## BaSrMg$_2$Si$_2$ [P4mm, #99]
DFT (PBEsol) results
V/N: 26.3 Å³ per atom

## V$_6$PdPt [Pm-3, #200], 1 + 1 superlattice
GAM results
V/N: 14.0 Å³ per atom

## CuInSeS [I2$_1$2$_1$2$_1$, #24], 1 + 1 superlattice
HSE06 hybrid DFT results
theoretical band gap E$_g$: 1.01 eV
observed: CuInSeS (alloy, I-42d): band gap 1.2 eV

## Cr$_2$TiSe$_4$ [C2/m, #12]
PET-OMat-S (machine-learned potential) results
V/N: 20.0 Å³ per atom

## Hf$_2$Sc$_2$IrNi$_2$Zn [R-3m, #166], 2 + 2 superlattice
MACE-MPA-0 (machine-learned potential) results
arithmetic mean of the Voigt and Reuss shear moduli: 44.62 GPa
Young's modulus (Voigt–Reuss–Hill average): 119.2 GPa
single-crystal elastic constant C11: 195.4 GPa
single-crystal elastic constant C12: 100.2 GPa
single-crystal elastic constant C13: 81.31 GPa
single-crystal elastic constant C33: 180.7 GPa

## MgNbFeCo [P4/nmm, #129], 1 + 1 superlattice
HSE03 results
theoretical band gap E$_g$: 0.00 eV

## ZrTiIr [Imma, #74]
PET-OMat-S (machine-learned potential) results
V/N: 17.6 Å³ per atom

## Y$_2$ZnAl [P4/mmm, #123]
r2SCAN meta-GGA results
density of states N(E) averaged over approximately E$_F$ ± 0.4 eV: 0.546 states/eV per atom

## VSe2H, sheet, two layers, parallel, Se over Se
PBEsol+DMFT results
largest long-lived d-shell local moment in the paramagnetic state: 0.031 μ_B
max. instantaneous d moment: 1.755 μ_B

## MgCo$_2$Zn$_3$SnSi [P3m1, #156], 2 + 2 superlattice
DFT (PBEsol) results
density of states N(E) averaged over approximately E$_F$ ± 0.4 eV: 0.401 states/eV per atom

## TaCoNiAl [R-3m, #166], 2 + 2 superlattice
r2SCAN meta-GGA results
ΔH$_f$: -0.47 eV per atom

## RbGdSeS [P2/m, #10]
HSE06 hybrid DFT results
theoretical band gap E$_g$: 2.56 eV

## W$_2$Pd$_4$CdAu [R-3m, #166], 1 + 1 superlattice
DFT (PBEsol) results
V/N: 15.5 Å³ per atom

## CsRb$_3$Pt$_2$Sb$_4$ [Amm2, #38]
DFT (PBEsol) results
ΔH$_f$: -0.45 eV per atom

## pyrite palladium diselenide
PBEsol+DMFT results
largest long-lived d-shell local moment in the paramagnetic state: 0.074 μ_B
max. instantaneous d moment: 0.895 μ_B
quasiparticle mass renormalization: 1.086

## TiVB2 [Amm2], 1 + 1 superlattice
r2SCAN meta-GGA results
ΔH$_f$: -0.89 eV per atom

## C15 TaV$_2$
PET-MAD-S 1.6 (machine-learned potential) results
arithmetic mean of the Voigt and Reuss shear moduli: 78.61 GPa
Young's modulus (Voigt–Reuss–Hill average): 204.5 GPa
single-crystal elastic constant C11: 293.1 GPa
single-crystal elastic constant C12: 110.1 GPa
single-crystal elastic constant C44: 71.02 GPa
Poisson's ratio ν$_H$ in the Hill approximation: 0.301
observed: shear modulus 47.8 GPa (10 K, resonant ultrasound spectroscopy), Poisson's ratio 0.375 (300 K, resonant ultrasound spectroscopy); TaV2 (alloy, Im-3m): Young's modulus 143.8 GPa (295 K, resonant ultrasound spectroscopy)

## TiNbPd$_4$Al$_2$ [P-6m2, #187], 1 + 1 superlattice
DFT (PBEsol) results
ΔH$_f$: -0.60 eV per atom

## LaYMnRh$_2$ [Pmmm, #47], 1 + 1 superlattice
PET-OMat-S (machine-learned potential) results
bulk modulus: 82 GPa

## MoWCr$_2$Ni$_2$ [Pmma, #51], 2 + 2 superlattice
r2SCAN meta-GGA results
density of states N(E) averaged over approximately E$_F$ ± 0.4 eV: 1.084 states/eV per atom

## ScSbIn$_2$O$_6$ [R3, #146], 1 + 1 superlattice
OFR2 results
V/N: 13.0 Å³ per atom

## rutile TiO2 [P42/mnm]
rigid-ion Morse (force field) results
V/N: 10.5 Å³ per atom
observed: volume 10.41 Å³/atom (diffraction)

## Sc$_6$In$_2$CN [P4/mmm, #123], 1 + 1 superlattice
r2SCAN meta-GGA results
D$_{calc}$: 4.765 g/cm³
mean nearest-neighbour (NN) spacing: 2.434 Å
lattice parameter a: 4.507 Å
unit-cell parameter c: 9.013 Å
mean bond length at the N site for 6-fold coordination: 2.249 Å
mean bond length at the C site for 6-fold coordination: 2.258 Å

## Nb2V2CrMoAl2 [Pm], 1 + 1 superlattice
r2SCAN meta-GGA results
remark: doubtful
V/N: 15.2 Å³ per atom